{"formula": "MgZn3O4", "sg": "I-42m", "case": "-1.2% biaxial strain in the (001) plane", "xc": "PBEsol", "lattice constant a [Å]": 4.499, "lattice constant c [Å]": 9.269, "density [g/cm³]": 5.035, "mean distance to the nearest neighbour [Å]": 1.965, "shortest distance from Mg to its first shell of neighbours [Å]": 1.961, "longest distance from Mg to its first shell of neighbours [Å]": 1.961}
{"formula": "MoCo2", "sg": "Fd-3m, #227", "xc": "PBE", "magnetic moment [μB per atom]": 0.48}
{"formula": "L12-ordered Fe3Pt", "case": "-1.2% biaxial strain in the (001) plane", "expt.": "unstrained Fe3Pt (Pm-3m): volume = 12.97 Å³/atom (diffraction)", "xc": "PBEsol", "volume [Å³ per atom]": 12.5}
{"formula": "Sr2VSi2O8", "sg": "P4bm, #100", "xc": "PBE+U", "magnetic moment [μB per atom]": 0.08}
{"formula": "bismuth monochloride", "sg": "C2/m, #12", "xc": "r2SCAN+D3(BJ)", "mean distance from the Cl site to its 2 nearest neighbours [Å]": 2.778}
{"formula": "Mn3Sn", "sg": "I4/mmm, #139", "case": "+1.2% biaxial strain in the (001) plane", "xc": "CHGNet 0.3.0 (machine-learned potential)", "remark": "doubtful: it relaxed to a cell whose proportions differ from the given one's by over 8%", "energy relative to the unstrained cell [meV/atom]": -0.687, "mean in-plane stress, positive in tension [GPa]": 0.609}
{"formula": "Sn2SSe", "sg": "R-3m, #166", "case": "-0.5% biaxial strain in the (11-20) plane", "xc": "PBEsol", "calculated band gap [eV]": 0.00}
{"formula": "Zn4Te3S", "sg": "P-43m", "case": "-1.6% biaxial strain in the (001) plane", "xc": "PBEsol", "density [g/cm³]": 5.567, "mean distance to the nearest neighbour [Å]": 2.459, "shortest distance from Te to its first shell of neighbours [Å]": 2.598, "longest distance from Te to its first shell of neighbours [Å]": 2.602, "strain normal to the (001) plane [%]": 1.780}
{"formula": "Sr3HfTi2O9", "sg": "P-3m1, #164", "xc": "r2SCAN", "calculated band gap [eV]": 2.68}
{"formula": "HfNbN2", "sg": "P-6m2", "case": "+2% uniaxial strain along [11-20]", "xc": "PBEsol", "lattice constant c [Å]": 5.481, "density [g/cm³]": 11.29, "mean distance to the nearest neighbour [Å]": 2.203, "shortest distance from Nb to its first shell of neighbours [Å]": 2.191, "longest distance from Nb to its first shell of neighbours [Å]": 2.215, "mean transverse strain [%]": -0.473}
{"formula": "CoSnH3", "sg": "Cmcm, #63", "case": "at 4 GPa", "xc": "rVV10", "volume [Å³ per atom]": 10.1}
{"formula": "WC", "sg": "Fm-3m", "case": "-1.5% biaxial strain in the (110) plane", "expt.": "unstrained WC (cubic, Fm-3m): band gap = 0 eV (a metal, no gap)", "xc": "LDA", "calculated band gap [eV]": 0.00}
{"formula": "BiSbO2Te2", "sg": "Cmmm, #65", "xc": "PBE", "density of states within about 0.2 eV of the Fermi level [states/eV per atom]": 0.362}
{"formula": "T2-MgAl2C2", "sg": "P-3m1", "case": "-1.6% biaxial strain in the (11-20) plane", "xc": "PBEsol", "remark": "doubtful", "hole mass (harmonic mean over directions) [m_e]": 0.626}
{"formula": "LaNiSn", "sg": "Pnma, #62", "xc": "PBE", "largest spin moment on one atom [μB]": 0.000}
{"formula": "La2PtSnO6", "sg": "R-3, #148", "xc": "MACE-MPA-0 (machine-learned potential)", "lowest optical phonon at the zone centre (negative if imaginary) [cm⁻¹]": -70.25}
{"formula": "indium(I) bromide", "sg": "Cmcm, #63", "case": "on the lattice of InI", "expt.": "unstrained InBr (Cmcm): smallest direct gap = 2.33 eV (2 K, polarised reflection)", "xc": "LDA", "calculated smallest direct gap [eV]": 1.395}
{"formula": "Mn2W2O7", "sg": "C2/m, #12", "xc": "PBE+U", "formation energy [eV per atom]": -2.07}
{"formula": "HfZr", "sg": "R-3m, #166", "case": "at 3 GPa", "xc": "PET-OMat-S (machine-learned potential)", "enthalpy relative to the P-6m2 structure [meV/atom]": 54.04}
{"formula": "rhombohedral GeSe", "sg": "R3m", "expt.": "GeSe (orthorhombic layered, Pnma): smallest direct gap = 1.21 eV (300 K, photoreflectance)", "xc": "GW (G0W0 from PBE)", "calculated smallest direct gap [eV]": 0.592}
{"formula": "GeSb2S4", "sg": "R3m, #160", "case": "at 1.5 GPa", "xc": "rVV10", "lattice constant a [Å]": 3.899, "lattice constant c [Å]": 37.33, "density [g/cm³]": 4.505, "mean distance to the nearest neighbour [Å]": 2.677, "shortest distance from Ge to its first shell of neighbours [Å]": 2.545, "longest distance from Ge to its first shell of neighbours [Å]": 2.545}
{"formula": "Lu3ScN", "sg": "Pm-3m, #221", "case": "at 1.5 GPa", "xc": "PET-OMAD-S (machine-learned potential)", "volume [Å³ per atom]": 20.3}
{"formula": "Sn3SiO8", "sg": "Pmmm, #47", "xc": "PBE", "volume [Å³ per atom]": 11.5}
{"formula": "zirconia", "sg": "P42/nmc, #137", "case": "+2% uniaxial strain along [001], other dimensions held", "xc": "PBEsol", "energy relative to the unstrained cell [meV/atom]": 3.817, "uniaxial stress, positive in tension [GPa]": 5.537}
{"formula": "Sr3ZrTi2O9", "sg": "P4/mmm", "case": "-1.5% biaxial strain in the (001) plane", "xc": "PET-OMAD-S (machine-learned potential)", "volume [Å³ per atom]": 12.3}
{"formula": "CsLaTe2", "sg": "R-3m", "xc": "MACE-MPA-0+D3(BJ) (machine-learned potential)", "shear modulus (Hill average) [GPa]": 15.30, "Young's modulus (Hill average) [GPa]": 38.61, "elastic constant C11 [GPa]": 50.54, "elastic constant C12 [GPa]": 15.56, "elastic constant C13 [GPa]": 17.42, "elastic constant C33 [GPa]": 41.79}
{"formula": "ZrRuCo5Ge6", "sg": "Cmm2", "xc": "MACE-MPA-0 (machine-learned potential)", "lowest optical phonon at the zone centre (negative if imaginary) [cm⁻¹]": -55.28}
{"formula": "InGaAl5As7", "sg": "Cm", "case": "-2% uniaxial strain along [010]", "xc": "PBE", "lattice constant a [Å]": 18.01, "lattice constant b [Å]": 4.017, "lattice constant c [Å]": 10.07, "density [g/cm³]": 4.157, "mean distance to the nearest neighbour [Å]": 2.484, "shortest distance from Al to its first shell of neighbours [Å]": 2.464}
{"formula": "Ni3Sn2Bi2", "sg": "C2/m, #12", "case": "+0.75% biaxial strain in the (001) plane", "xc": "LDA", "volume [Å³ per atom]": 18.5}
{"formula": "Mn3AlC", "sg": "Pm-3m, #221", "xc": "RPBE", "volume [Å³ per atom]": 11.2}
{"formula": "Mg3ZnO4", "sg": "P4/mmm, #123", "case": "-1.5% uniaxial strain along [001]", "xc": "PET-OMAD-S (machine-learned potential)", "energy relative to the unstrained cell [meV/atom]": 1.618, "uniaxial stress, positive in tension [GPa]": -3.707}
{"formula": "TiWAlC", "sg": "P-6m2, #187", "case": "P-6m2 order with 0% unlike pairs", "xc": "PET-MAD-S 1.6 (machine-learned potential)", "transverse speed of sound in a polycrystal [km/s]": 3.686, "elastic Debye temperature [K]": 508.5}